Calculated properties

With HSE06, we obtain for ZrNa<sub>2</sub>Cs<sub>2</sub>Se<sub>4</sub> [C222] a cell volume per atom of 38.7 A^3/atom.
Calculations on CuAg<sub>2</sub>Li<sub>3</sub> [Amm2] with PBEsol yield a cell volume per atom of 14.9 A^3/atom.
With r²SCAN, we obtain for HgZn<sub>3</sub>Pt<sub>4</sub>Zr<sub>8</sub> [Immm] a cell volume per atom of 18.7 A^3/atom.
With r²SCAN, we obtain for In<sub>4</sub>PAsSb<sub>2</sub> [Aem2] (at 1 GPa) a cell volume per atom of 30.3 A^3/atom.
With TM, we obtain for SnCd<sub>3</sub>Pb<sub>2</sub>S<sub>6</sub> [P3m1] a cell volume per atom of 22.6 A^3/atom.
Calculations on TlScK<sub>2</sub>Cl<sub>6</sub> [R3] with PET-MAD-S 1.6+D3(BJ) (machine-learned potential) yield a cell volume per atom of 30.3 A^3/atom.
Calculations on Pd<sub>6</sub>RhCr [P4/mmm] with PET-OMat-S (machine-learned potential) (remark: not the ground state) yield a cell volume per atom of 14.8 A^3/atom.
With PBEsol, we obtain for V<sub>3</sub>NP [I4/mcm] a cell volume per atom of 11.1 A^3/atom.
Calculations on Pd<sub>9</sub>Fe<sub>7</sub> [I4/mmm] with HSE06 (remark: not the ground state) yield a cell volume per atom of 14.7 A^3/atom.
With PBEsol, we obtain for Ga<sub>5</sub>In<sub>2</sub>As<sub>5</sub>Sb<sub>2</sub> [R3m] (at 4 GPa) a cell volume per atom of 24.4 A^3/atom.
Calculations on D022 Al<sub>3</sub>V (+2% biaxial strain in the (110) plane) with MACE-MPA-0 (machine-learned potential) yield a cell volume per atom of 14.7 A^3/atom.
Calculations on FeCuBa<sub>2</sub>O<sub>3</sub>S [P4/nmm] with MACE-MPA-0 (machine-learned potential) yield a cell volume per atom of 16.9 A^3/atom.
Experimentally, unstrained In2O3 (R-3c) has a volume of 12.61 Å³/atom (diffraction). With PBEsol, we obtain for In<sub>2</sub>O<sub>3</sub> [Cmc2<sub>1</sub>] (+1.5% biaxial strain in the (001) plane) a cell volume per atom of 19.7 A^3/atom.
Calculations on BeCu2SnSe4 [Ama2] with PET-OMat-S (machine-learned potential) yield a cell volume per atom of 22.2 A^3/atom.
With TM, we obtain for SnAl<sub>2</sub>S [I-42d] a cell volume per atom of 24.3 A^3/atom.
Calculations on Zr8Fe3Pt [C222] with r²SCAN yield a cell volume per atom of 19.2 A^3/atom.
With PET-OMat-S (machine-learned potential), we obtain for MoCrNb<sub>4</sub>B<sub>4</sub> [P4/m] a cell volume per atom of 12.0 A^3/atom.
When unstrained CrSn2 (Fddd) is measured, the volume is 19.68 Å³/atom (diffraction). Calculations on CrSn2 [P6222] (-1.5% biaxial strain in the (0001) plane) with r²SCAN (remark: doubtful) yield a cell volume per atom of 22.1 A^3/atom.
With PET-OMat-S (machine-learned potential), we obtain for NiMnGe<sub>4</sub> [P4/mmm] a cell volume per atom of 15.3 A^3/atom.
With SevenNet-0+D3(BJ) (machine-learned potential), we obtain for In<sub>4</sub>B<sub>2</sub>P<sub>5</sub>As [P3m1] a cell volume per atom of 20.2 A^3/atom.
Calculations on PtPdLa<sub>2</sub>Ge<sub>2</sub>N<sub>2</sub> [P-4m2] (+0.8% uniaxial strain along [110]) with r²SCAN yield a cell volume per atom of 17.7 A^3/atom.
With r²SCAN, we obtain for Y<sub>3</sub>Ag<sub>4</sub>SbO<sub>4</sub>S<sub>4</sub> [I4mm] a cell volume per atom of 17.0 A^3/atom.
Calculations on Sn<sub>2</sub>VTiS<sub>8</sub> [P-3m1] with rVV10 yield a cell volume per atom of 21.3 A^3/atom.
Calculations on NiCo<sub>3</sub>Mn<sub>4</sub> [Amm2] with PET-OMat-S (machine-learned potential) yield a cell volume per atom of 10.6 A^3/atom.